First-principles data

orthorhombic Bi4OS3Te2 [C222, No. 21]
functional: PBEsol
density of states within about 0.4 eV of the Fermi level: 0.293 states/eV per atom

iridium monoboride, (100) slab, thickness ≈ 8 Å, Rh substituted for the outermost Ir
functional: PBEsol
calculated band gap: 0.00 eV

Rb6Li2Ag4BiSb3 [Cm]
functional: r2SCAN
remark: doubtful: the cell and its end members may not have kept one structure
energy of mixing from Rb3LiAg2Bi2 and Rb3LiAg2Sb2 in the Pm structure: -0.244 meV/atom

KTlI2 [R-3m], Cd substituting for Tl, 1 in 7
functional: LDA
substitution energy: 1.44 eV

monoclinic PtSi2Zr [P21/m, No. 11], neutral Si interstitial (Si_i), 32-atom supercell
functional: PBEsol
density of states within about 0.4 eV of the Fermi level: 0.329 states/eV per atom

tetragonal Ga2NiRhSr(100) slab [I-4m2, No. 119], 6.2 Å thick film
functional: HSE06
remark: doubtful: it includes the strain energy of another functional's geometry
surface energy: 1.18 J/m²

α-tungsten trioxide [P4/nmm, No. 129], Mg dopant on a W site (Mg_W), sublattice concentration 1/8
functional: r2SCAN
calculated widest gap near the Fermi level: 1.614 eV
calculated gap between filled and empty levels: 0.000 eV
lab value: undoped WO3 (monoclinic, P21/c): band gap = 2.61 eV (powder, UV-vis diffuse reflectance)

rhombohedral Al2CoTi(11-20) slab [R-3m, No. 166], 5.5 Å thick film
functional: PBEsol
work function: 3.90 eV

hexagonal Cu2Si [P-62m, No. 189], neutral Cu-on-Si antisite (Cu_Si) (site 1 of 2), supercell size: 27 atoms, chemical potential limit: Cu-rich
functional: PBEsol
formation energy: -0.50 eV

In3Se4, neutral Se vacancy (V_Se) (6-fold site) in a sheet, 28-atom supercell
functional: r2SCAN
height between the outermost atoms: 10.16 Å
mean outward shift of the defect site's first shell of neighbours: 0.021 Å
largest shift of a host atom: 0.292 Å

monoclinic CNbTi2 [C2/m, No. 12]
functional: r2SCAN
density of states within about 0.2 eV of the Fermi level: 0.824 states/eV per atom
mean Fermi velocity: 3.079 10⁵ m/s

tetragonal C5Ta3Zr2(110) slab [I4/mmm, No. 139], 9.1 Å thick film
functional: MACE-MPA-0 (machine-learned potential)
surface energy: 1.87 J/m²